First-principles data

Ir4Ge3B [Pm, no. 6] | r2SCAN | energy of formation: -0.2 eV/atom
KC3ON4H [P21/c, no. 14] | r2SCAN | energy of formation: -0.5 eV/atom
Lu2Si2O7 [P41212, no. 92], fluorine-on-oxygen substitution | r2SCAN, against HSE06's band edges | defect's donor level, below the conduction-band bottom: 1.63 eV | defect's acceptor level, above the valence-band top: 5.40 eV | depth of F's deepest level: 1.63 eV
Sc8CN3 [R-3m, no. 166] | r2SCAN | density: 3.50 g/cm³ | energy above competing phases: 25 meV/atom | cohesive energy: 5.74 eV/atom | states at Fermi level: 0.59 per eV per atom
Zr6Al2O [Fm-3m, no. 225] | r2SCAN | net moment: 0.0 μB/atom
behierite (TaBO4) | r2SCAN | volume: 9 Å³/atom; vs expt.: volume = 8.82 Å³/atom (diffraction)
ZrNbGe [P4/nmm, no. 129], (112) face | r2SCAN | surface energy: 2.2 J/m2
CdPd2Te6 [Pbca, no. 61] | r2SCAN+rVV10 | energy of formation: -0.3 eV/atom
CuAlTeS [Cc, no. 9] | HSE06 | computed band gap: 2.5 eV
Ca2ZrO4 [Pbam, no. 55], (101) face | r2SCAN | surface energy: 1.2 J/m2
SrSiC3 [P6/mmm, no. 191] | r2SCAN | energy of formation: -0.2 eV/atom
Ho3Ni6Ge2 [Im-3m, no. 229] | r2SCAN | shear modulus: 72 GPa | Young's modulus: 181 GPa
CsRh4ZnAs3 [P4/mmm, no. 123] | r2SCAN+rVV10 | bulk modulus: 73 GPa
Ga2AlGe3As3O18 [P312] | r2SCAN+rVV10 | net moment: 0.0 μB/atom
W8Sb16O47S [P1, no. 1] | r2SCANh | volume: 14 Å³/atom
forsterite (Mg2SiO4) [Pnma, no. 62], (100) face | r2SCAN | adsorption energy of whole H2 in r2SCAN: -0.18 eV
Ce7Y2Pt2Pa2O24 [Immm, no. 71] | r2SCAN | energy of formation: -3.4 eV/atom
LiVO3 [Pbcn] | r2SCAN+U | volume: 12 Å³/atom
Dy6Co2Ga [Immm, no. 71], (100) face | r2SCAN | surface energy: 1.1 J/m2
La2LuMgSi2O9F [P1, no. 1] | r2SCAN+U, at the excited state's structure | depth of Ce³⁺'s 5d level below the conduction band: 0.86 eV
TiVO3(PO4) [P4/n, no. 85] | HSE06 | net moment: 0.0 μB/atom
Nb4CoGa [Pm, no. 6] | r2SCAN | largest atomic moment: 1.60 μB | magnetisation: 0.00 T | size of the spin polarisation at Fermi level: 0.00 %
SnTaO3 [C2], (001) surface | r2SCAN | work function: 3.7 eV
Ba3Sn(PF6)8 [Amm2, no. 38], (013) face | r2SCAN+rVV10 (remark: perhaps lowered by a distortion) | surface energy: 0.3 J/m2